Formula, Space group, System, Method, Result, lab value
hafnium triselenide, P2_1/m, under biaxial strain of -1.5% in the (001) plane, rVV10, "near-Fermi-level density of states (DOS, window half-width ≈ 0.2 eV) 0.145 states/eV per atom; strain-induced change in total energy 4.449 meV atom⁻¹; average in-plane stress (tensile positive) -1.859 GPa", -
Y2Pt3AuAl2, P3m1, -, DFT-r2SCAN, "near-Fermi-level density of states (DOS, window half-width ≈ 0.2 eV) 0.514 states/eV per atom", -
La4Ag3Zn, P4/mmm, P = 8 GPa, revTPSS, "near-Fermi-level density of states (DOS, window half-width ≈ 0.2 eV) 1.026 states/eV per atom", -
PdPtGeSi, Pmc2_1, fixed CoPtGeSi cell, DFT-PBEsol, "near-Fermi-level density of states (DOS, window half-width ≈ 0.2 eV) 0.225 states/eV per atom", -
MgFePt2, P4/mmm, "+1% (001) biaxial strain, out-of-plane dimension fixed", DFT-r2SCAN, "near-Fermi-level density of states (DOS, window half-width ≈ 0.2 eV) 0.500 states/eV per atom; mean Fermi speed 4.972 10⁵ m/s; degree of spin polarisation around E_F -60.19 %; maximum atom-resolved spin moment 3.432 μ_B; strain-induced change in total energy 3.340 meV atom⁻¹; average in-plane stress (tensile positive) 3.501 GPa", -
Ta2P3, P-6m2, -, vdW-DF, "near-Fermi-level density of states (DOS, window half-width ≈ 0.2 eV) 0.728 states/eV per atom", -
Y3PdAg2, P4/mmm, P = 0.5 GPa, DFT (LDA), "near-Fermi-level density of states (DOS, window half-width ≈ 0.2 eV) 0.726 states/eV per atom", -
SrPtAl3, I4mm, -, DFT-r2SCAN, "near-Fermi-level density of states (DOS, window half-width ≈ 0.2 eV) 0.414 states/eV per atom; unscreened plasma energy averaged over polarisation directions 5.367 eV; unscreened plasma energy in the basal plane 5.479 eV; ħω_p,c 5.138 eV; direction-averaged ρλ 13.40 10⁻¹⁶ Ω m²; bulk resistivity × MFP, basal plane 12.44 10⁻¹⁶ Ω m²", -
YZn2Ge, P4/mmm, -, DFT (LDA), "near-Fermi-level density of states (DOS, window half-width ≈ 0.2 eV) 0.271 states/eV per atom; mean Fermi speed 9.133 10⁵ m/s; shear modulus (VRH average) 62.66 GPa; E_VRH 153.4 GPa; elastic stiffness constant C11 175.1 GPa; elastic stiffness constant C12 78.92 GPa", -
NiAlGe, F-43m, uniaxially strained by +2.4% along [110], DFT (LDA), "near-Fermi-level density of states (DOS, window half-width ≈ 0.2 eV) 0.334 states/eV per atom; mean Fermi speed 8.902 10⁵ m/s; strain-induced change in total energy 4.204 meV atom⁻¹; tension-positive uniaxial stress 4.020 GPa", -
Zr2TiTe6, P-3m1, -, r²SCAN+rVV10+SOC, "near-Fermi-level density of states (DOS, window half-width ≈ 0.2 eV) 0.347 states/eV per atom", -
Ni3Sn-type Mn3Sn, -, -, DFT (LDA), "near-Fermi-level density of states (DOS, window half-width ≈ 0.2 eV) 0.914 states/eV per atom; degree of spin polarisation around E_F -31.61 %; maximum atom-resolved spin moment 3.251 μ_B", "ordered moment = 3 μB (hexagonal, AB-stacked breathing kagome, for Mn, neutron diffraction)"
rhombohedral nickel carbide, -, -, r²SCAN+rVV10, "near-Fermi-level density of states (DOS, window half-width ≈ 0.2 eV) 0.623 states/eV per atom", -
PtCuAl2, I-4m2, -, DFT-PBEsol, "near-Fermi-level density of states (DOS, window half-width ≈ 0.2 eV) 0.223 states/eV per atom; mean Fermi speed 8.232 10⁵ m/s; shear modulus (VRH average) 64.58 GPa; E_VRH 171.9 GPa; elastic stiffness constant C11 242.5 GPa; elastic stiffness constant C12 158.9 GPa", -
Cr6S, P-31m, -, DFT-r2SCAN, "near-Fermi-level density of states (DOS, window half-width ≈ 0.2 eV) 0.924 states/eV per atom", -
Ti3Cu3SiGe2, P-62m, -, DFT-HSE06, "near-Fermi-level density of states (DOS, window half-width ≈ 0.2 eV) 0.519 states/eV per atom", -